First-principles data

When tetragonal BaPdSiGe2 (I4mm) ((100) biaxial strain, ε = +2%) is calculated with MS0, the average volume per atom is 21 Å3/atom.
When tetragonal BAl4As5 (I-4) is calculated with GFN1-xTB (tight binding) (remark: without LO-TO splitting), the ω_max(Γ) is 534 1/cm.
When MoAs (P-6m2) is calculated with N12, the frequency of the lowest Γ-point optical mode (negative values denote imaginary frequencies) is 295.8 1/cm.
We ran MS-PBEl on cubic FrPbF3 (Pm-3m) and found that its average volume per atom is 24 Å3/atom.
When tetragonal TiNbSi2As2 (P4mm) is calculated with MS1, the ΔEf is -0.6 eV/atom.
We ran MACE-MPA-0 (machine-learned potential) on rhombohedral Al3B2P3As2 (R3m) and found that its ΔEf is -0.2 eV/atom.
When trigonal TiSnS2Se2 (P-3m1) is calculated with r²SCAN+D3(BJ) (remark: doubtful: the gap is so narrow that the bands may be inverted), the effective mass of electrons is 0.83 mₑ.
When tetragonal CaRh2GaSi (I4mm) is calculated with OFR2, the average volume per atom is 17 Å3/atom.
We ran GGA-PBEsol on 3C-SiC ((111) biaxial strain, ε = +3%) and found that its frequency of the lowest Γ-point optical mode (negative values denote imaginary frequencies) is 724.2 1/cm.
We ran N12 on YAuZnAl2 (I4mm) (on the lattice of YCuZnAl2) and found that its density of states within about 0.2 eV of the Fermi energy is 0.390 states/eV per atom.
We ran r2SCAN meta-GGA on rhombohedral Ag3NbSeTe3 (R3m) and found that its effective mass of electrons is 0.34 mₑ.
When MgHgZn2Se4 (P-4m2) is calculated with r2SCAN meta-GGA, the frequency of the lowest Γ-point optical mode (negative values denote imaginary frequencies) is 26.82 1/cm.
We ran GGA-PBEsol on tetragonal MnAg2 (P4/nmm) (constrained to the TiAg2 lattice) and found that its frequency of the lowest Γ-point optical mode (negative values denote imaginary frequencies) is 50.37 1/cm.
When rhombohedral ScCdAlO4 (R3m) is calculated with r2SCAN meta-GGA, the effective mass of electrons is 0.50 mₑ.
When orthorhombic La2Si (Cmcm) is calculated with SevenNet-l3i5 (machine-learned potential) (remark: doubtful: it relaxed to a cell whose proportions differ from the given one's by over 8%), the frequency of the lowest Γ-point optical mode (negative values denote imaginary frequencies) is 38.04 1/cm.
We ran RS-DDH on RbZnAuS2 (Cmme) and found that its computed energy band gap is 3.3 eV.
We ran r²SCAN+D4 on wurtzite ZnSe ((10-10) biaxial strain, ε = -4.5%) and found that its strain-induced change in total energy is 35.53 meV atom⁻¹ and its average in-plane normal stress (+ tensile, − compressive) is -5.738 GPa.
We ran HSE06 hybrid DFT on Ge7C (Pmm2) and found that its average volume per atom is 20 Å3/atom.
As measured, CuAsS (Pnma) has a volume of 19.37 Å³/atom (diffraction). When trigonal CuAsS (P-3m1) is calculated with GGA-PBEsol, the average volume per atom is 19 Å3/atom.
We ran optB88-vdW on tetragonal Ba3SnO4 (I4/mmm) and found that its density of states within about 0.2 eV of the Fermi energy is 0.369 states/eV per atom.
When rhombohedral Ra2LaSbO6 (R-3) (uniaxial strain ∥ [11-20]: +1.5%) is calculated with r2SCAN meta-GGA (remark: doubtful: the reference from which the result counts may be unsound), the strain-induced change in total energy is 1.198 meV atom⁻¹.
When trigonal PtAu2 (P-3m1) is calculated with LDA (VWN)+SOC, the computed energy band gap is 0.0 eV.
When CsSbCl6 (R-3) (-2.4% biaxial strain in the (0001) plane) is calculated with r²SCAN+D3(BJ)-ATM, the frequency of the lowest Γ-point optical mode (negative values denote imaginary frequencies) is 56.57 1/cm, the average high-frequency dielectric constant is 3.098, the zero-frequency electronic refractive index (directional average) is 1.760 and the optical birefringence (extraordinary minus ordinary) is 0.010.
We ran GGA-PBEsol on orthorhombic ScMoN3 (Ama2) and found that its average volume per atom is 13 Å3/atom.
When orthorhombic InGa2N3 (Imm2) is calculated with r2SCAN meta-GGA (remark: without LO-TO splitting), the ω_max(Γ) is 665 1/cm.
When La2CCl2 (P-3m1) is calculated with rVV10, the computed lowest direct bandgap is 0.436 eV.
We ran GGA-PBEsol on monoclinic RuPSe (P2_1/c) ((001) biaxial strain, ε = +0.75%) and found that its frequency of the lowest Γ-point optical mode (negative values denote imaginary frequencies) is 132.6 1/cm.
When trigonal CdSn2Se2Te (P3m1) ((0001) biaxial strain, ε = +1.5%) is calculated with r²SCAN-L, the average volume per atom is 28 Å3/atom.
When Mg3Ca (Fm-3m) is calculated with MS-B86bl (remark: doubtful: the k-mesh, or the interpolation on it, may be too coarse), the density of states within about 0.2 eV of the Fermi energy is 0.566 states/eV per atom and the ⟨vF⟩ is 6.723 10⁵ m/s.
We ran GGA-PBEsol on trigonal CsNaMg2Sb2 (P-3m1) and found that its Debye temperature derived from elastic moduli is 209.5 K.
We ran DFT-LDA on Ca2Zn4Al3Ga (C222) and found that its ΔEf is -0.4 eV/atom.
When tetragonal Hf2PdSb3 (P-4m2) is calculated with MACE-MPA-0 (machine-learned potential), the average volume per atom is 22 Å3/atom.